Y3Ga5O12 (Ia-3d), on the r2SCAN structure
functional: r2SCANh
computed bandgap energy: 5.2 eV
experiment: optical gap 5.93 eV (8 K, host exciton peak)

orthorhombic MnGdO3
functional: vdW-DF2
remark: in its own antiferromagnetic order
magnetic moment per atom: 0.0 μB per atom

W2BiSmO9 (Pnma, No. 62)
functional: HSE06+D3
a-axis lattice constant: 32.217 Å
b: 5.623 Å
cell parameter along the c axis: 3.964 Å
experiment: a = 32.38, b = 5.664, c = 3.996 Å (293 K, diffraction, on the paper's own axes)

C15 Pt2Tm
functional: DFT (PBEsol)
remark: 4f moments left out
magnetic moment per atom: 0.0 μB per atom

alpha-Rh2O3
functional: hybrid DFT (HSE06)
heat of formation: -0.9 eV per atom
experiment: Rh2O3 (phase not stated): formation enthalpy -91.5 kcal/mol (298 K)

delafossite InAgO2 (R-3m, No. 166)
functional: hybrid DFT (HSE06)
heat of formation: -1.1 eV per atom

Mn2Ta Laves phase
functional: revPBE+D3
heat of formation: -0.3 eV per atom
experiment: formation enthalpy -43.51 kJ/mol (C14 Laves, MgZn2-type, high-temperature direct synthesis calorimetry)

aragonite (CaCO3)
functional: DFT (r2SCAN)
total (electronic + ionic) dielectric constant: 9
experiment: static permittivity 8.67 (aragonite, at 1 MHz)

Cs2W3O12Te (P6_3, No. 173)
functional: rVV10
a-axis lattice constant: 7.424 Å
cell parameter along the c axis: 12.399 Å
experiment: a = 7.328, c = 12.408 Å (296 K, diffraction)

NaCl-type CsF, r²SCAN-relaxed geometry
functional: HSE06, changed by as much as spin-orbit coupling changes the semilocal one
computed bandgap energy: 7.2 eV
experiment: band gap 9.9 eV

Rb3Ti3O20P5 (Pca2_1, No. 29)
functional: DFT (PBEsol)
a-axis lattice constant: 18.384 Å
cell parameter along the c axis: 14.860 Å
experiment: a = 18.297, b = 6.304, c = 14.794 Å (orthorhombic, single crystal, 296.15 K, single-crystal XRD, on the paper's own axes)

Os (P63/mmc)
functional: vdW-DF-cx
a-axis lattice constant: 2.735 Å
cell parameter along the c axis: 4.317 Å
experiment: a = 2.735, c = 4.319 Å (hcp, 293 K)

Cs2Ba3P4O14 (P2_12_12_1, No. 19)
functional: vdW-DF2
average volume per atom: 19 Å³ per atom
experiment: volume 17.60 Å³/atom (296 K, diffraction)

rhombohedral PbCs4Br6
functional: revPBE
a-axis lattice constant: 14.563 Å
cell parameter along the c axis: 17.987 Å
experiment: a = 13.719, c = 17.308 Å (trigonal zero-dimensional halide, powder, 298 K, hexagonal setting, synchrotron XRD)

2H-SnS2 (P-3m1), on the r2SCAN+rVV10 structure
functional: CAM-B3LYP
computed minimum direct energy gap: 5.35 eV
experiment: smallest direct gap 2.88 eV (CdI2 type (C6), direct transition, optical absorption)

GdB6 (Pm-3m)
functional: B3LYP
Gd spin moment: 7.05 Bohr magnetons
experiment: ordered moment 6.9 μB (for Gd, neutron diffraction)

MgIn2S4 (Imma)
functional: r2SCAN+D4
average volume per atom: 22 Å³ per atom
experiment: MgIn2S4 (Fd-3m): volume 21.80 Å³/atom (diffraction)

beta-CrK2O4
functional: HSEsol
optical dielectric constant: 2.64

Co3V (P6_3/mmc, No. 194)
functional: r2SCAN+rVV10
magnetic moment per atom: 0.5 μB per atom

L21 InMnCu2
functional: PET-OMat (a learned potential that was trained on PBE), at its own relaxed structure and not DFT's
heat of formation: 0.1 eV per atom

periclase (MgO)
functional: BLYP
TO(Γ) frequency: 346 cm^-1
experiment: zone-centre TO phonon 400 cm⁻¹ (NaCl type, infrared reflectivity oscillator fit)

cassiterite (SnO2)
functional: B3LYP
θ_D: 544 K
experiment: Debye temperature 554.8 K (rutile, 298 K, from elastic constants, Hill average of measured single-crystal constants)

CsCl-type AuTm (Pm-3m, No. 221)
functional: DFT (PBE)
heat of formation: -0.9 eV per atom

D022 Al3V
functional: HSEsol
V spin moment: 0.00 Bohr magnetons

pyromorphite (Pb5P3O12Cl)
functional: B3LYP
computed bandgap energy: 5.1 eV

ZnSO4·7H2O (P2_12_12_1, No. 19)
functional: DFT (PBEsol)
second-order elastic constant C33: 39.9 GPa
second-order elastic constant C44: 13.1 GPa
second-order elastic constant C66: 19.9 GPa

InSmBa2Te5 (Cmc2_1, No. 36), geometry: r2SCAN-rVV10
functional: DD-RSH-CAM
remark: 4f levels left out
computed bandgap energy: 1.6 eV

Ba2B10O17 (P-1, No. 2)
functional: revPBE+D3
a-axis lattice constant: 6.773 Å
b: 9.945 Å
cell parameter along the c axis: 10.197 Å
unit cell angle ∠(b, c): 76.39 °
unit-cell angle β: 83.00 °
γ: 73.42 °

Mn2SrAs2 (P-3m1, No. 164)
functional: optB86b-vdW
average volume per atom: 22 Å³ per atom

orthorhombic LaScO3 (Pnma)
functional: hybrid DFT (HSE06)
average volume per atom: 13 Å³ per atom
experiment: volume 13.31 Å³/atom (diffraction)

antifluorite Rb2S (Fm-3m, No. 225)
functional: PBE+D3
average volume per atom: 38 Å³ per atom
experiment: volume 37.31 Å³/atom (diffraction)

SnCdTl2Se4 (I-42m, No. 121), geometry: r2SCAN-rVV10
functional: HSE06 with spin-orbit coupling
computed bandgap energy: 0.9 eV
experiment: band gap 1.39 eV (optical)